DFT results

Task: estimate the r²SCAN result for the (11-20) surface plane of NbSi<sub>3</sub>C<sub>4</sub> (R3m) (7.8-Å-thick slab).
Answer: mean distance to the nearest neighbour 1.860 Å, distance between the film's outermost nuclei 6.537 Å and shortest distance between two atoms 1.774 Å

Task: estimate the r²SCAN result for the (100) surface of MgHg3ZnTe5 (Imm2) (6.8 Å film).
Answer: calculated smallest direct gap 1.275 eV

Q: What does PET-OMat-S (machine-learned potential) give for a P dopant on a Se site (P<sub>Se</sub>) (next to 3 Pt) in PtTaSe<sub>4</sub> (P-3m1) (1-in-16 replacement) (remark: doubtful: it includes the strain energy of another functional's geometry)?
A: The substitution energy is 0.68 eV.

Q: What does r²SCAN give for Nb<sub>3</sub>TaAsP<sub>3</sub> (Pmm2)?
A: The lattice constant a is 3.357 Å, the lattice constant b is 3.369 Å and the lattice constant c is 11.54 Å.

Task: estimate the r2SCAN+D3(BJ) result for B2 CdAg.
Answer: density of states within about 0.4 eV of the Fermi level 0.271 states/eV per atom

Q: What does SevenNet-0 (machine-learned potential) give for R-Nb<sub>2</sub>O<sub>5</sub>?
A: The volume is 14.7 Å³ per atom.
As measured, it has a volume of 14.64 Å³/atom (diffraction).

Task: estimate the GGA-PBEsol result for Ti<sub>2</sub>BiNaO<sub>6</sub> (R3).
Answer: energy of formation -2.53 eV per atom

Task: estimate the LDA result for the (010) surface plane of orthorhombic PtSi (Pnma) (9.0-Å-thick slab).
Answer: work function 5.21 eV
Experimentally, PtSi (Pnma) has a work function of 5.4 eV (approximate mid-value of reported values).

Task: estimate the GGA-PBE result for MoTaS<sub>2</sub>Te<sub>2</sub> (P-6m2).
Answer: density of states within about 0.4 eV of the Fermi level 0.527 states/eV per atom

Task: estimate the LDA result for a (111) film of Co (roughly 8 Å in thickness, outermost Co sites occupied by Ni).
Answer: net moment 1.15 μB per atom

Q: What does GGA-PBEsol give for Zr<sub>2</sub>SiGe (Pmn2<sub>1</sub>)?
A: The volume is 17.8 Å³ per atom.

Q: What does GGA-PBEsol give for neutral antisite Cd on the Al sublattice (Cd<sub>Al</sub>) in Al<sub>4</sub>CdZnO<sub>8</sub> (F-43m) (28-atom host supercell) (remark: doubtful)?
A: The calculated widest gap near the Fermi level is 2.520 eV.

Task: estimate the PBE+SOC result for the (100) surface plane of SnPb (Pmma) (4.7-Å-thick slab) (remark: doubtful: it includes the strain energy of another functional's geometry).
Answer: surface energy 0.25 J/m²

Task: estimate the r²SCAN result for Ni<sub>7</sub>PdGe<sub>4</sub>Si<sub>4</sub> (Pm).
Answer: energy of formation -0.36 eV per atom

Q: What does GGA-PBEsol give for Ti<sub>2</sub>TaHfO<sub>8</sub> (Cmm2)?
A: The largest spin moment on one atom is 0.350 μB.

Q: What does MACE-MPA-0+D3(BJ) (machine-learned potential) give for a sheet of Bi2Sb2Se3Te3 (Cm) (3 layers)?
A: The cleavage energy is 0.44 J/m².

Task: estimate the GGA-PBE result for a Hf dopant on a Ti site (Hf<sub>Ti</sub>) in TiZrTe<sub>4</sub> (P2/m) (1-in-4 replacement) (remark: doubtful: it includes the strain energy of another functional's geometry).
Answer: substitution energy -0.47 eV

Q: What does LDA give for the (11-20) surface plane of Ge<sub>6</sub>SiC (P3m1) (7.6-Å-thick slab) (remark: doubtful: it includes the strain energy of another functional's geometry)?
A: The surface energy is 0.95 J/m².

Task: estimate the GGA-PBE result for LaB<sub>12</sub>Pb (P4/mmm).
Answer: density of states within about 0.4 eV of the Fermi level 0.097 states/eV per atom

Q: What does HSE06@PBE give for NbTaLiNaO<sub>6</sub> (R3)?
A: The calculated band gap is 5.10 eV.

Task: estimate the GGA-PBEsol result for the (11-20) surface plane of Si<sub>3</sub>CGe<sub>2</sub> (P3m1) (3.6-Å-thick slab).
Answer: mean distance to the nearest neighbour 2.084 Å, distance between the film's outermost nuclei 2.805 Å and shortest distance between two atoms 1.806 Å

Q: What does PBE+D3(BJ) give for a sheet of GaS (R-3m) (2 layers)?
A: The cleavage energy is 0.31 J/m².

Task: estimate the LDA result for a sheet of TlGaSeTe (P3m1) (1 layer) (remark: doubtful: it includes the strain energy of another functional's geometry).
Answer: energy of formation -0.16 eV per atom

Q: What does HSE06@PBE give for the (010) surface plane of GaInPAs (Cm) (10.2-Å-thick slab)?
A: The electron affinity is 3.95 eV.